Simulation summary

[r2SCAN meta-GGA] trigonal Nb5MoC3N3 (P3m1), point defect V_Nb^0 (site 1 of 5), 48-site supercell, all Δμ = 0 relative to the elemental phases: defect formation energy = 3.1 eV
[GGA-PBEsol] monoclinic IrIn (010) surface (C2/m), 8.9 Å slab: surface energy = 1.4 J/m²
[SevenNet-l3i5+D3(BJ) (machine-learned potential)] Ga8Te3Se4S (P1), Bi substituting for Te (site 1 of 3), 1 in 6: substitution energy = 1.3 eV
[HSE06 hybrid DFT] triclinic V2AgO6 (100) surface (P-1), 10.4 Å slab: largest spin moment on one atom = 0.535 μB
[DSH+SOC] trigonal HfPtS2Se2 (P3m1), point defect S_Se^0 (next to 3 Pt), simulation box of 24 atoms: calculated widest gap near the Fermi level = 1.004 eV, calculated gap between filled and empty levels = 1.004 eV
[r2SCAN+SOC] YNi4Sb2 (P42/mnm), neutral Sb vacancy, 28-atom cell: density of states within about 0.4 eV of the Fermi level = 0.790 states/eV per atom
[HSE12+SOC] BaCuSi (P4/nmm), (100) surface, 8.3 Å film (remark: doubtful): density of states within about 0.2 eV of the Fermi level = 0.271 states/eV per atom
[GGA-PBEsol] tetragonal V4Ru4Ni5 (I4/m): elastic constant C33 = 326.0 GPa, elastic constant C44 = 131.2 GPa, Poisson's ratio (Hill average) = 0.326, longitudinal speed of sound in a polycrystal = 6.332 km/s, transverse speed of sound in a polycrystal = 3.214 km/s, elastic Debye temperature = 467.4 K
[r2SCAN+D3(BJ)] tetragonal FeRhSe2 (P-4m2), atomically thin sheet, 2 layers thick: density of states within about 0.2 eV of the Fermi level = 0.411 states/eV per atom
[HSE06 hybrid DFT] orthorhombic YCu4Ga (Cmmm), point defect V_Y^0, 36-site supercell, all Δμ = 0 relative to the elemental phases (remark: doubtful: it includes the strain energy of another functional's geometry): defect formation energy = 3.4 eV
[GGA-PBEsol] monoclinic Ba3SSe2 (C2/c), point defect V_Se^0 (site 1 of 2), simulation box of 36 atoms (remark: doubtful: the moment doesn't fit the electron count, so bands are partly filled on this k-mesh): net spin moment of the cell = 1.179 μB, largest spin moment on one atom = 0.031 μB
[GGA-PBEsol] CrIr3 (P63/mmc), neutral Ir-on-Cr antisite, 24-atom cell: density of states within about 0.4 eV of the Fermi level = 0.885 states/eV per atom, spin polarisation near the Fermi level = 5.96 %, net spin moment of the cell = 1.211 μB, largest spin moment on one atom = 0.444 μB
[optPBE-vdW] Ni6Cu3Sn2Sb (P-3m1), (10-10) surface, 3.6 Å film: calculated band gap = 0.0 eV
[rMS-RPBEl] SrNiAs2 (Cmcm), (100) surface, 8.7 Å film: work function = 3.4 eV
[HISS] trigonal Zn3S2Te (P3m1): calculated band gap = 1.6 eV
[HSE06 hybrid DFT] hexagonal LiBeAs (P6_3mc), point defect V_Be^0, 72-site supercell, all Δμ = 0 relative to the elemental phases (remark: doubtful: it includes the strain energy of another functional's geometry): defect formation energy = 1.6 eV
[GGA-PBEsol] monoclinic LuSc3HfN4 (Cm): volume = 13 Å³ per atom
[r2SCAN meta-GGA] wurtzite AlN (P63mc), Ge substituting for N, 1 in 24: substitution energy = 8.9 eV
[LDA+SOC] trigonal SbTeCl (P3m1): hole mass (harmonic mean over directions) = 0.449 m_e
[GGA-PBEsol] rhombohedral BeZn3S2Se2 (R3m): calculated smallest direct gap = 1.767 eV
[HSE06 hybrid DFT] orthorhombic SrCo2GeN (Cmcm): density of states within about 0.2 eV of the Fermi level = 0.323 states/eV per atom
[AM05] ZnCdSn2O6 (R3) (remark: doubtful: it includes the strain energy of another functional's geometry): energy of formation = -1.4 eV per atom
[HSE12s] cubic Rh3Ni (Pm-3m), point defect Zn_Ni, sublattice concentration 1/8: density of states within about 0.4 eV of the Fermi level = 0.614 states/eV per atom, spin polarisation near the Fermi level = -23.49 %, largest spin moment on one atom = 1.516 μB
[HSE06 hybrid DFT] LuF3 (Pm-3m), Hf substituting for Lu, 1 in 8: calculated widest gap near the Fermi level = 8.630 eV, calculated gap between filled and empty levels = 0.189 eV, largest spin moment on one atom = 0.766 μB
[r2SCAN meta-GGA] Sn3Si2 (Cm), neutral Si vacancy (site 2 of 4), 30-atom cell: mean outward shift of the defect site's first shell of neighbours = -0.219 Å, largest shift of a host atom = 1.066 Å
[r2SCAN meta-GGA] monoclinic ordered Ga1.5Al0.5NAs (Pm), point defect Al_As^0 (next to 4 Ga), simulation box of 32 atoms: mean outward shift of the defect site's first shell of neighbours = -0.389 Å, largest shift of a host atom = 1.092 Å
[GGA-PBEsol] monoclinic HfZn3Al2Ga (C2/m): energy of formation = -0.2 eV per atom
[r2SCAN meta-GGA] ullmannite (nickel antimony sulfide), (001) surface, 11.7 Å slab: calculated band gap = 0.0 eV [lab value: bulk NiSbS (P213): band gap = 0 eV (metallic, no gap)]
[GGA-PBEsol] hexagonal ordered HfSb0.25As0.5P0.25 (P-6m2), point defect Sn_Sb, sublattice concentration 1/4: substitution energy = 0.7 eV
[HSE06 hybrid DFT] trigonal CrTiHfN3 (11-20) surface (P3m1), 6.1 Å slab (remark: not the ground state; doubtful: it includes the strain energy of another functional's geometry): surface energy = 2.7 J/m²
[TM] YRuPdSi2 (I-4m2): density of states within about 0.4 eV of the Fermi level = 0.442 states/eV per atom
[vdW-DF-cx] monoclinic Ti3AlC (C2/m), point defect Au_Ti, sublattice concentration 1/21: density of states within about 0.4 eV of the Fermi level = 0.695 states/eV per atom